monoclinic Sr4SeSBr4 (space group C2/m, #12); DFT (LDA); reciprocal of the direction-averaged inverse hole effective mass 0.768 m0
tetragonal Ir2ZnAl (space group P4/mmm, #123); hybrid DFT (HSE06) (remark: doubtful); average Fermi velocity 11.50 10⁵ m/s
BaAlGaPo4 (space group I222); PET-MAD-S 1.6+D3(BJ) (machine-learned potential); softest optical mode frequency at q = 0 (negative if unstable) 27.61 cm⁻¹
In2Ga2TeS5 (space group Cm); HSE06+D3(BJ); bulk modulus B_0 42 GPa
orthorhombic WRu2VC4 (space group Pmm2, #25); LDA+SOC; N(E) within ~0.2 eV of E_F 0.223 states/eV per atom
monoclinic HfZr3GeSi (space group C2, #5); SG4; formation energy -0.85 eV per atom
rhombohedral Na3LuBr6 (space group R3, #146); DFT (r2SCAN); computed VBM–CBM gap 5.26 eV
cubic ReMo2Mn (space group F-43m, #216); r2SCAN+SOC (remark: not the ground state; doubtful); N(E) within ~0.2 eV of E_F 0.538 states/eV per atom; maximum spin magnetic moment on a single atom 3.191 Bohr magnetons; highest atom-resolved orbital moment m_L in absolute value 0.066 Bohr magnetons
orthorhombic Ba2Au4ZnGaIn2 (space group C222, #21), -1% (001) biaxial strain; DFT (r2SCAN); N(E) within ~0.2 eV of E_F 0.530 states/eV per atom; elastic strain energy 0.625 meV atom⁻¹; mean biaxial stress (tension positive) -0.465 GPa
orthorhombic SrAgZn (space group Imm2, #44); PET-OMAD-S (machine-learned potential); atomic volume 23.6 Å3/atom
Be2ZnCdSe4 (space group Pc); DFT (PBEsol); average electron effective mass 0.17 m0
polar orthorhombic ZrO2, -0.5% (010) biaxial strain; DFT (r2SCAN); unit cell dimension a 5.261 Å; b-axis lattice constant 5.090 Å; c lattice constant 5.072 Å; calculated density 6.026 g/cm3; mean nearest-neighbour distance 2.069 Å; minimum first-shell distance around O 2.039 Å [experimental value: ZrO2 (Pca21): a = 5.26, b = 5.068, c = 5.077 Å (diffraction, on the paper's own axes); unstrained ZrO2 (baddeleyite, P21/c): density 5.7 g/cm³ (specific gravity)]
monoclinic Pt2P3N (space group P21, #4); DFT (PBEsol) (remark: without LO-TO splitting); maximum zone-center phonon frequency (no LO-TO splitting) 686 cm⁻¹
tetragonal ScAuIn5 (space group P4/mmm, #123); DFT (PBEsol); softest optical mode frequency at q = 0 (negative if unstable) 48.34 cm⁻¹; phonon-limited basal-plane resistivity at room temperature 24.13 μΩ cm; phonon resistivity ρ_ph parallel to c at room temperature 39.80 μΩ cm; e-ph coupling constant 0.682; electron MFP at room temperature 5.365 nm
montroydite (HgO) (space group Pnma, #62), (001) biaxial strain, ε_∥ = +2%, ε_⊥ = 0; HISS; computed minimum direct energy gap 3.696 eV
orthorhombic In2AlBAs4 (space group Amm2, #38), in the unit cell of In2AlBP4; DFT (r2SCAN); mean nearest-neighbour distance 2.250 Å; mean distance between the As site and its first-shell neighbors 2.268 Å
Ba2MgAs2 (space group Cmc21); DFT (LDA); atomic volume 30.9 Å3/atom
orthorhombic TaTiRu10 (space group Imm2, #44); r2SCAN+D3(BJ)-ATM+SOC; N(E) within ~0.4 eV of E_F 1.015 states/eV per atom
tetragonal BaSrSbF (space group P4/nmm, #129); EV93 (remark: doubtful); mean electronic dielectric constant ε_∞ 6.454; n_∞ (orientational average) 2.541
orthorhombic Ba4Mg2PdAuSn4 (space group Imm2, #44); DFT (r2SCAN); computed VBM–CBM gap 0.00 eV
Rh5Cu (space group P4/mmm), at 16 GPa; vdW-DF2; atomic volume 14.0 Å3/atom
orthorhombic SnPbSeTe (space group Pmm2, #25); DFT (r2SCAN) (remark: without LO-TO splitting); maximum zone-center phonon frequency (no LO-TO splitting) 128 cm⁻¹
Li2BaSrP2 (space group Imm2); DFT (PBEsol); calculated density 3.592 g/cm3; mean nearest-neighbour distance 2.763 Å; unit cell dimension a 4.410 Å; b-axis lattice constant 16.48 Å; c lattice constant 7.653 Å; average nearest-neighbor distance around Ba (CN = 12) 3.290 Å
rhombohedral SrSnF6 (space group R-3m, #166); SevenNet-0 (machine-learned potential) (remark: doubtful: the cell is unstable against strain in DFT); elastic constant C11 55.93 GPa; elastic constant C12 76.06 GPa; elastic constant C13 37.89 GPa; elastic constant C33 104.8 GPa; elastic constant C44 7.37 GPa